First-principles data

r²SCAN predicts that the neutral Cs vacancy (VCs) in Dion–Jacobson Nb2BiCsO7 (44-site supercell) has a calculated maximum gap around the Fermi energy of 2.826 eV and a calculated E_gap (HOMO-LUMO) of 0.167 eV. HISS gives a Se-on-O substitution (SeO) in anatase titanium(IV) oxide in I41/amd (substitution level 1/20) a calculated maximum gap around the Fermi energy of 2.443 eV and a calculated E_gap (HOMO-LUMO) of 2.443 eV. Experimentally, undoped TiO2 (anatase, I41/amd) has a band gap of 3.2 eV (bulk value). B3PW91 predicts that galena (lead monosulfide) has a calculated maximum gap around the Fermi energy of 1.248 eV and a calculated E_gap (HOMO-LUMO) of 1.248 eV. In the lab, PbS (Fm-3m) shows a band gap of 0.4 eV (298 K). rSCAN predicts that Sn substituting for Ga (site 1 of 2) in Ga2PbBr6 in R3 (1 in 8) has a calculated maximum gap around the Fermi energy of 1.764 eV and a calculated E_gap (HOMO-LUMO) of 0.757 eV. HSEsol gives the neutral Zn vacancy (VZn) (next to 3 S and 1 Te) in Zn4Mg2S5Te in P3 (36-site supercell) a calculated maximum gap around the Fermi energy of 2.275 eV, a calculated E_gap (HOMO-LUMO) of 0.517 eV, a net spin magnetic moment per cell of 2 μB and a max. atomic spin moment ms of 0.433 μB. r²SCAN predicts that a neutral O interstitial defect (O(i)) in ordered Sc0.25In0.5Al0.25N in R-3m (32-site supercell) has a calculated maximum gap around the Fermi energy of 1.810 eV and a calculated E_gap (HOMO-LUMO) of 1.810 eV. HISS gives Bi2Sb4Se3Te6 in P3m1 a calculated maximum gap around the Fermi energy of 0.450 eV and a calculated E_gap (HOMO-LUMO) of 0.450 eV. LDA gives K3LaF6 in C2/m a calculated maximum gap around the Fermi energy of 5.825 eV and a calculated E_gap (HOMO-LUMO) of 5.825 eV. HSE06 gives the neutral O vacancy (Vac(O)) (site 4 of 6) in VRb3CO8 in Cm (26-site supercell) a calculated maximum gap around the Fermi energy of 2.837 eV and a calculated E_gap (HOMO-LUMO) of 2.837 eV. HSE06 gives the neutral Se vacancy (VSe) in ordered Cd0.25Hg0.75Se0.75Te0.25 in R3m (32-site supercell) a calculated maximum gap around the Fermi energy of 1.036 eV and a calculated E_gap (HOMO-LUMO) of 1.036 eV. HSE06 gives an I-on-Cl substitution (ICl) (site 1 of 2) in CaNa2GeCl6 in R3 (substitution level 1/24) a calculated maximum gap around the Fermi energy of 4.700 eV and a calculated E_gap (HOMO-LUMO) of 4.700 eV. GGA-PBEsol gives a Mg-on-Li substitution (MgLi) in AuLa2LiO2Se2 in P-4m2 (substitution level 1/4) a calculated maximum gap around the Fermi energy of 1.128 eV and a calculated E_gap (HOMO-LUMO) of 0.000 eV. DD-PBE0 gives Ti2LaKO6 in Amm2 a calculated maximum gap around the Fermi energy of 3.433 eV and a calculated E_gap (HOMO-LUMO) of 3.433 eV. rVV10 gives ordered W0.75Mo0.25Se0.25Te1.75 in P3m1 a calculated maximum gap around the Fermi energy of 0.523 eV and a calculated E_gap (HOMO-LUMO) of 0.523 eV. LDA predicts that a S-on-As substitution (SAs) in AlB2PAs2 in Imm2 (substitution level 1/18) has a calculated maximum gap around the Fermi energy of 0.592 eV and a calculated E_gap (HOMO-LUMO) of 0.000 eV. GW (G0W0 from r²SCAN) gives S substituting for O (next to 1 Ti) in tetragonal BaTiO3 in P4mm (4.17% S) a calculated maximum gap around the Fermi energy of 3.332 eV and a calculated E_gap (HOMO-LUMO) of 3.332 eV. In the lab, undoped BaTiO3 (tetragonal, P4mm) shows a band gap of 3.2 eV (approximate). DD-PBE0 predicts that a Cl-on-Br substitution (ClBr) (next to 2 K and 2 Sr) in SrKBr3 in Cmcm (substitution level 1/18) has a calculated maximum gap around the Fermi energy of 7.206 eV and a calculated E_gap (HOMO-LUMO) of 7.206 eV. r²SCAN+rVV10 gives the neutral Pb vacancy (VPb) (site 4 of 4) in ordered Pb2SnSe1.5Te1.5 in P1 (24-site supercell) a calculated maximum gap around the Fermi energy of 0.457 eV and a calculated E_gap (HOMO-LUMO) of 0.000 eV. SCAN0 predicts that AgSeF5 in Cc has a calculated maximum gap around the Fermi energy of 5.854 eV and a calculated E_gap (HOMO-LUMO) of 5.854 eV. HSE06 predicts that a Lu-on-Sr substitution (LuSr) (site 1 of 2) in Sr3RaS4 in Cmmm (substitution level 1/12) has a calculated maximum gap around the Fermi energy of 3.176 eV and a calculated E_gap (HOMO-LUMO) of 0.000 eV. DD-PBE0 gives SrReF6 in R-3 a calculated maximum gap around the Fermi energy of 7.776 eV, a calculated E_gap (HOMO-LUMO) of 7.776 eV and a max. atomic spin moment ms of 2.880 μB. revM11 predicts that NiAs-type magnesium telluride in P63/mmc has a calculated maximum gap around the Fermi energy of 6.188 eV and a calculated E_gap (HOMO-LUMO) of 6.188 eV. Experiment gives MgTe (phase not stated) a band gap of 3.6 eV. HSE06 gives ordered Hg0.2Zn0.8Te in I-4m2 a calculated maximum gap around the Fermi energy of 1.528 eV and a calculated E_gap (HOMO-LUMO) of 1.528 eV. HSE06@PBE predicts that the neutral O vacancy (VO) in tetragonal bismuth(III) oxychloride in P4/nmm (24-site supercell) has a calculated maximum gap around the Fermi energy of 2.401 eV and a calculated E_gap (HOMO-LUMO) of 2.401 eV. Experiment gives undoped BiOCl (matlockite, P4/nmm) a band gap of 3.3 eV (indirect, approximate). DD-r²SCANH predicts that C substituting for N (site 5 of 6) in BaWN3 in P1 (1 in 18) has a calculated maximum gap around the Fermi energy of 1.351 eV, a calculated E_gap (HOMO-LUMO) of 1.351 eV, a net spin magnetic moment per cell of 1 μB and a max. atomic spin moment ms of 0.177 μB. revPBE0 gives a Ga-on-Ge substitution (GaGe) in wurtz-stannite CdLi2GeO4 (substitution level 1/4) a calculated maximum gap around the Fermi energy of 2.546 eV, a calculated E_gap (HOMO-LUMO) of 2.078 eV, a net spin magnetic moment per cell of 1 μB and a max. atomic spin moment ms of 0.537 μB. SCAN+rVV10 gives t-lanthanum orthoniobate a calculated maximum gap around the Fermi energy of 4.640 eV and a calculated E_gap (HOMO-LUMO) of 4.640 eV. When LaNbO4 (monoclinic fergusonite, C2/c) is measured, the band gap is 4.35 eV (powder, UV-vis diffuse reflectance). HSE06 gives a neutral O vacancy (4-fold site) in Hg2Sb2O7 in Fd-3m (44-atom cell) a calculated maximum gap around the Fermi energy of 1.878 eV and a calculated E_gap (HOMO-LUMO) of 1.878 eV. r²SCAN+rVV10 gives a neutral Se-on-Sn antisite (SeSn) (site 2 of 3) in PtSn3S4Se4 in P1 (24-site supercell) a calculated maximum gap around the Fermi energy of 0.858 eV and a calculated E_gap (HOMO-LUMO) of 0.858 eV. TASK gives a neutral Li interstitial defect (Li(i)) in GaBP2 in Pm (24-site supercell) a calculated maximum gap around the Fermi energy of 1.005 eV and a calculated E_gap (HOMO-LUMO) of 0.000 eV. WC predicts that a Ga-on-Pd substitution (GaPd) in PbPdF6 in R-3m (substitution level 1/4) has a calculated maximum gap around the Fermi energy of 1.693 eV and a calculated E_gap (HOMO-LUMO) of 0.000 eV. HSE06 predicts that Ge3P4 in P-43m has a calculated maximum gap around the Fermi energy of 0.809 eV and a calculated E_gap (HOMO-LUMO) of 0.809 eV.